{"formula": "B2 VRu", "case": "at 4 GPa", "xc": "r²SCAN", "electronic DOS in a window of about ±0.2 eV centered on the Fermi energy [states/eV per atom]": 1.519, "mean carrier speed at the Fermi energy [10⁵ m/s]": 3.267}
{"formula": "ordered CaMg0.5Hg0.5As2", "sg": "I-4m2", "xc": "HSE06", "electronic DOS in a window of about ±0.2 eV centered on the Fermi energy [states/eV per atom]": 0.082}
{"formula": "TiPd", "sg": "P4/mmm", "xc": "SCAN", "electronic DOS in a window of about ±0.2 eV centered on the Fermi energy [states/eV per atom]": 1.223, "mean carrier speed at the Fermi energy [10⁵ m/s]": 3.659}
{"formula": "Mn2Cu3Al", "sg": "P4mm", "xc": "PBEsol", "electronic DOS in a window of about ±0.2 eV centered on the Fermi energy [states/eV per atom]": 0.652, "spin polarisation of the electronic states near the Fermi level [%]": -43.99, "largest atomic spin magnetic moment [μB]": 3.193, "observed": "Mn2Cu3Al (cubic, Fd-3m): ordered moment = 4.5 μB (for Mn, 4.2 K)"}
{"formula": "LaBi2", "sg": "Cmcm", "xc": "r²SCAN", "electronic DOS in a window of about ±0.2 eV centered on the Fermi energy [states/eV per atom]": 0.478}
{"formula": "Zr4Se3Te5", "case": "sheet", "xc": "LDA", "electronic DOS in a window of about ±0.2 eV centered on the Fermi energy [states/eV per atom]": 0.246}
{"formula": "L12 Fe3Ga", "sg": "Pm-3m", "case": "+1.5% uniaxial strain along [111]", "xc": "HSE06", "electronic DOS in a window of about ±0.2 eV centered on the Fermi energy [states/eV per atom]": 0.399, "spin polarisation of the electronic states near the Fermi level [%]": -38.67, "largest atomic spin magnetic moment [μB]": 2.852, "observed": "unstrained Fe3Ga (Fm-3m): ordered moment = 2.5 μB (for Fe)"}
{"formula": "ordered Sn0.6Si0.1Ge0.3", "sg": "Imm2", "case": "at 0.5 GPa", "xc": "LDA", "electronic DOS in a window of about ±0.2 eV centered on the Fermi energy [states/eV per atom]": 0.112}
{"formula": "ZnBi2", "sg": "P-3m1", "xc": "PBEsol+D3", "remark": "doubtful", "electronic DOS in a window of about ±0.2 eV centered on the Fermi energy [states/eV per atom]": 0.423}
{"formula": "Cu2ZnGeSTe3", "sg": "Cm", "case": "+1.2% biaxial strain in the (001) plane", "xc": "PBEsol", "electronic DOS in a window of about ±0.2 eV centered on the Fermi energy [states/eV per atom]": 0.074, "E(ε) − E(0) [meV per atom]": 1.426, "mean in-plane stress σ∥ (positive = tensile) [GPa]": 0.812}
{"formula": "Ga3AlN3Sb", "sg": "Pm", "xc": "r2SCAN+D4", "electronic DOS in a window of about ±0.2 eV centered on the Fermi energy [states/eV per atom]": 0.164}
{"formula": "ScPt2Ga", "sg": "P4/mmm", "xc": "rMS-RPBEl", "electronic DOS in a window of about ±0.2 eV centered on the Fermi energy [states/eV per atom]": 0.333}
{"formula": "Mn2Rh3P", "sg": "P-3m1", "xc": "TM", "electronic DOS in a window of about ±0.2 eV centered on the Fermi energy [states/eV per atom]": 0.543, "spin polarisation of the electronic states near the Fermi level [%]": 9.13, "largest atomic spin magnetic moment [μB]": 3.731}
{"formula": "NpPSe", "sg": "P4/nmm", "xc": "PBEsol", "electronic DOS in a window of about ±0.2 eV centered on the Fermi energy [states/eV per atom]": 2.062, "spin polarisation of the electronic states near the Fermi level [%]": 89.81, "largest atomic spin magnetic moment [μB]": 3.410}
{"formula": "NdAlSi2", "sg": "P-3m1", "xc": "PBEsol+SOC", "electronic DOS in a window of about ±0.2 eV centered on the Fermi energy [states/eV per atom]": 1.469, "largest atomic spin magnetic moment [μB]": 2.992, "max. abs. orbital moment on a single atom [μB]": 2.189}
{"formula": "CuInSb", "sg": "I4mm", "case": "on the lattice of AgInSb", "xc": "PBEsol", "electronic DOS in a window of about ±0.2 eV centered on the Fermi energy [states/eV per atom]": 0.444, "elastic modulus C11 [GPa]": 56.10, "elastic modulus C12 [GPa]": 30.76, "elastic modulus C13 [GPa]": 8.38, "elastic modulus C33 [GPa]": 19.82, "elastic modulus C44 [GPa]": -10.74}